crystal & symmetry & case & theory & remark & result & experiment \\
\hline
GeS2 & I-42d & Au substituting for Ge, 1 in 10 & HSE06 & - & calculated widest gap near the Fermi level 1.353 eV; calculated gap between filled and empty levels 0.350 eV; net spin moment of the cell 1 μB; largest spin moment on one atom 0.123 μB & undoped GeS2 (amorphous, glass): optical gap 3.2 eV (approximate) \\
orthorhombic LaLuSc$_2$O$_6$ & Imm2 & - & HISS & - & calculated widest gap near the Fermi level 6.381 eV; calculated gap between filled and empty levels 6.381 eV & - \\
rhombohedral Ca$_3$MnNiO$_6$ & R$\bar{3}$c & - & HSEsol & not the ground state & calculated widest gap near the Fermi level 4.052 eV; calculated gap between filled and empty levels 4.052 eV; largest spin moment on one atom 2.712 μB & ordered moment 2.2 μB (for Mn, neutron powder diffraction) \\
monoclinic Ba$_2$VPO$_7$ & Cm & neutral vacancy on the O sublattice (v$_{\mathrm{O}}$) (site 2 of 5), calculated in a cell of 33 atoms & evGW0@r2SCAN & - & calculated widest gap near the Fermi level 6.056 eV; calculated gap between filled and empty levels 6.056 eV & - \\